| Crystal | Space group | Case | Method | Remark | Result | lab value |
|---|---|---|---|---|---|---|
| CuMnTe2 | P-4m2 | cadmium incorporated on the manganese sublattice (CdMn), 25% Cd substitution | PBEsol+SOC | - | density of states within about 0.4 eV of the Fermi level 0.527 states/eV per atom; largest spin moment on one atom 3.981 μB; largest orbital moment on one atom, in size 0.056 μB | - |
| K2Ni3Se4 | Fddd | (0 1 0) surface plane, 5.2 Å thick film | hybrid DFT (HSE06) | doubtful: it includes the strain energy of another functional's geometry | surface energy 0.8 J/m² | - |
| W2Se3Te | P-6m2 | neutral W vacancy (site 1 of 3), 36-atom cell | vdW-DF2 | doubtful | net spin moment of the cell 0.178 μB; largest spin moment on one atom 0.053 μB | - |
| ScTiCo2 | - | (110) film, about 8 Å thick | DFT-PBEsol | - | density of states within about 0.2 eV of the Fermi level 0.820 states/eV per atom; largest spin moment on one atom 0.000 μB; spin polarisation near the Fermi level -0.37 % | - |
| RuCu2Al3 | P4/mmm | - | DFT-PBEsol | - | bulk modulus 156 GPa | - |
| MgBi2O6 | P42/mnm | Re substituting for Bi, 1 in 8 | PET-OMat-S (machine-learned potential) | - | substitution energy -3.9 eV | - |
| NiSe | R-3m | sheet, 4 layers | DFT (r2SCAN) | - | work function 4.8 eV | - |
| ordered Hf0.5Zr0.5TiAs | Cmcm | - | LDA (VWN) | doubtful: it includes the strain energy of another functional's geometry | energy of mixing from ZrTiAs and HfTiAs in the I4/mmm structure 0.824 meV/atom | - |
| 1T-PdS2 | - | - | rMS-RPBEl | - | density of states within about 0.4 eV of the Fermi level 0.274 states/eV per atom | - |
| VZn3Ga3 | R-3m | lithium incorporated on the zinc sublattice (Li_Zn), 1 out of 12 | DFT-PBEsol | - | substitution energy -0.1 eV | - |
| RhNi3Al4 | P4/mmm | (1 1 0) surface plane, 8.2 Å thick film | HSEsol | - | work function 4.9 eV | - |
| ε-InSe | - | - | r2SCAN+rVV10 | - | computed widest gap near the Fermi level 0.792 eV; computed gap between filled and empty levels 0.792 eV | band gap 1.31 eV (4 K, near-band-edge photoluminescence peak) |
| RuCo2Ag | P3m1 | - | DFT-PBEsol | - | density of states within about 0.4 eV of the Fermi level 1.027 states/eV per atom; spin polarisation near the Fermi level -13.31 %; largest spin moment on one atom 1.717 μB | - |
| MoSi2C3 | P63mc | neutral vacancy on the carbon sublattice (VC) (next to 3 Mo and 1 Si), supercell of 48 atoms | DFT (r2SCAN) | - | density of states within about 0.4 eV of the Fermi level 0.314 states/eV per atom | - |
| Pd5Au2Zn2 | C2/m | - | optB86b-vdW | - | density of states within about 0.2 eV of the Fermi level 0.446 states/eV per atom | - |
| NbMoSe2Te2 | Cm | atomically thin sheet, 1-layer-thick film | LDA+SOC | doubtful | work function 5.2 eV | - |
| cubic BaZrO3 | - | cobalt incorporated on the zirconium sublattice (CoZr), 1 out of 8 | DFT (r2SCAN) | doubtful | net spin moment of the cell 5 μB; largest spin moment on one atom 3.280 μB | - |
| Ta2Co3Au2 | R-3m | - | HISS | doubtful: a missing or small moment may come from starting with too little spin, or none | density of states within about 0.2 eV of the Fermi level 0.371 states/eV per atom | - |
| W2Ga2Al7 | - | (010) slab, about 12 Å thick, orientation given in the ordered crystal's axes, with cadmium in place of the outermost gallium | DFT (r2SCAN) | - | work function 3.5 eV | - |
| Ni2AgCu5 | Pmm2 | - | SevenNet-0 (machine-learned potential) | - | formation energy 0.1 eV per atom | - |
| ordered Hg0.5Zn0.5Se0.125S0.125Te0.75 | P1 | - | DFT-PBEsol | - | density 6.877 g/cm³; mean distance to the nearest neighbour 2.564 Å; lattice constant a 8.367 Å; lattice constant b 8.376 Å; lattice constant c 8.697 Å; mean distance from S to its 4 nearest neighbours 2.533 Å | - |
| alpha-Fe2O3 | R-3c | (11-20) surface plane, 9.4 Å thick film | HSEsol | - | ionization energy 6.1 eV | Fe2O3 (hematite (alpha, corundum type), R-3c): ionisation energy 6.6 eV (film, photoelectron spectroscopy) |
| HfCuAl2 | P4/mmm | Zr substituting for Hf, 1 in 8 | rMS-RPBEl | doubtful: it includes the strain energy of another functional's geometry | substitution energy -0.3 eV | - |
| TaCoCuAl | F-43m | rhodium incorporated on the cobalt sublattice (RhCo), 1 out of 8 | PBEsol0 | - | computed widest gap near the Fermi level 0.953 eV; computed gap between filled and empty levels 0.953 eV | - |